DFT results

compound, space group, system, functional, remark, result, observed
Li6BiSb, P4/mmm, -, DFT (PBEsol), -, "κl,avg (300 K) 2.106 W/(m K); basal-plane (⊥ c) lattice thermal conductivity at room temperature 2.079 W/(m K); phonon thermal conductivity along the c-axis at room temperature 2.159 W/(m K); average κL at room temperature (isotopically pure) 2.119 W/(m K)", -
3R beta-CuCNS, -, "ε_[11-20] = -1%, uniaxial", DFT (r2SCAN), -, volume per atom 16.9 Å³ per atom, unstrained CuCNS (Pbca): volume 16.53 Å³/atom (diffraction)
LuBrI2, P21/m, -, rVV10, -, lowest zone-center optical phonon frequency (negative if imaginary) 34.33 cm⁻¹, -
WHfS4, "P-6m2, #187", -, rVV10, -, volume per atom 20.4 Å³ per atom, -
Hf6ZrTiPd4, "I4mm, #107", -, SCAN, doubtful: it includes the strain energy of another functional's geometry, enthalpy of formation -0.55 eV/atom, -
Ag2ThBr6, P-31m, -, HSE06+D3(BJ), -, calculated min. direct gap 4.390 eV; VRH shear modulus G 7.79 GPa; Hill Young's modulus EH 20.60 GPa; elastic stiffness constant C11 33.18 GPa; elastic stiffness constant C12 15.14 GPa; elastic stiffness constant C13 12.06 GPa, -
YSc3In2N6, "P3m1, #156", "under biaxial strain of +4.5% in the (10-10) plane, other dimensions fixed", hybrid DFT (HSE06), without LO-TO splitting, ω_max(Γ) 596 cm⁻¹, -
Ba2VO4, "I4/mmm, #139", -, vdW-DF2, -, DOS near EF (about ±0.2 eV) 0.485 states/eV per atom; spin polarization around the Fermi energy 95.25 %; max. atomic spin moment ms 0.904 μ_B, -
MgZn2O3, I-4m2, at 8 GPa, DD-RSH-CAM, -, calculated min. direct gap 4.924 eV, "MgZn2O3 (alloy, P63mc): band gap 3.99 eV (film, optical transmission)"
Eu2GaAl, "R3m, #160", -, r2SCAN+D3(BJ), doubtful: it relaxed to a cell whose proportions differ from the given one's by over 8%, B0 28 GPa, -
SrPtCuZn, "R3m, #160", "ε_[1-100] = +2.4%, uniaxial", HSEsol, -, DOS near EF (about ±0.2 eV) 0.350 states/eV per atom; average Fermi velocity 7.039 10⁵ m/s; energy difference ΔE with respect to the unstrained lattice 3.295 meV atom⁻¹; uniaxial stress σ (positive in tension) 2.022 GPa, -
SrMg3La2, "P4/mmm, #123", -, hybrid DFT (HSE06), doubtful: it includes the strain energy of another functional's geometry, enthalpy of formation -0.13 eV/atom, -
Ru2CoNi2, "C2/m, #12", -, DFT (r2SCAN), doubtful, volume per atom 12.1 Å³ per atom, -
RbCuSe, "P6_3/mmc, #194", -, DFT (PBEsol), -, B0 40 GPa, -
RbZnSbI6, "P312, #149", -, MACE-MPA-0 (machine-learned potential), -, volume per atom 47.7 Å³ per atom, -
alpha-Bi2O3, P21/c, +0.8% biaxial strain in the (001) plane, DFT (r2SCAN), -, calculated band gap 2.77 eV, unstrained Bi2O3 (P21/c): band gap 2.8 eV (approximate)
BaSrBiSbO6, "R3, #146", -, SCAN, -, calculated band gap 2.43 eV, -
Cd2Zn4S3Se3, "P3m1, #156", -, DFT (r2SCAN), without LO-TO splitting, ω_max(Γ) 325 cm⁻¹, -
Ta4C3O, "Pm-3m, #221", -, hybrid DFT (HSE06), doubtful: it includes the strain energy of another functional's geometry, enthalpy of formation -0.81 eV/atom, -
CuSeO3, P-1, -, rVV10+SOC, not the ground state; doubtful: the gap is so narrow that the bands may be crossed or inverted, calculated band gap 0.14 eV, CuSeO3 (phase not stated): band gap 3.9 eV
Co2Al3, "P-3m1, #164", -, optB88-vdW, -, elastic stiffness constant C33 288.9 GPa; elastic stiffness constant C44 74.25 GPa; polycrystalline Poisson's ratio ν (Hill average) 0.267; longitudinal sound speed in the polycrystalline material 7.080 km s⁻¹; polycrystalline transverse sound velocity 3.994 km s⁻¹; Debye temperature derived from elastic moduli 554.3 K, -
Sr2CdP2, "Cmc2_1, #36", -, DFT (PBEsol), -, harmonic average of the effective mass of holes over crystal directions 0.326 m₀; VRH shear modulus G 30.11 GPa; Hill Young's modulus EH 74.91 GPa; polycrystalline Poisson's ratio ν (Hill average) 0.244; longitudinal sound speed in the polycrystalline material 4.470 km s⁻¹, -
TiCuIn, "P6_3/mmc, #194", -, MACE-MPA-0 (machine-learned potential), -, enthalpy of formation -0.09 eV/atom, -
MgBe2SeS2, "Cc, #9", "ε_[001] = -1.2%, uniaxial", r2SCAN+D4, -, energy difference ΔE with respect to the unstrained lattice 0.854 meV atom⁻¹; uniaxial stress σ (positive in tension) -1.251 GPa, -
Sc2ZnSnO6, "R3, #146", -, hybrid DFT (HSE06), -, volume per atom 11.7 Å³ per atom, -
HfNb2Si6, C222, -, hybrid DFT (HSE06), -, calculated band gap 0.00 eV, -
Cd2Zn3S4Se, "Imm2, #44", -, DFT (PBEsol), doubtful, "average electronic part of the relative permittivity 6.546; κl,avg (300 K) 8.382 W/(m K); average κL at room temperature (isotopically pure) 8.714 W/(m K); n∞ (orientational average) 2.558", -
Sn2TiS2Se4, "P-3m1, #164", "under biaxial strain of +3% in the (0001) plane, other dimensions fixed", r2SCAN+D3(BJ), -, mean NN distance 2.646 Å; shortest Se–neighbor distance in the first coordination shell 2.709 Å; longest Se–neighbour distance in the first coordination sphere 2.710 Å, -
WPtAu, "I4mm, #107", -, HSEsol, -, calculated band gap 0.00 eV, -
LaInSe2, "R3m, #160", -, hybrid DFT (HSE06), -, calculated band gap 1.72 eV, -
MgSm2Y, "P4mm, #99", -, DFT (PBEsol), -, B0 27 GPa, -
SnGePb4, "P3m1, #156", -, DFT (PBEsol), -, B0 35 GPa, -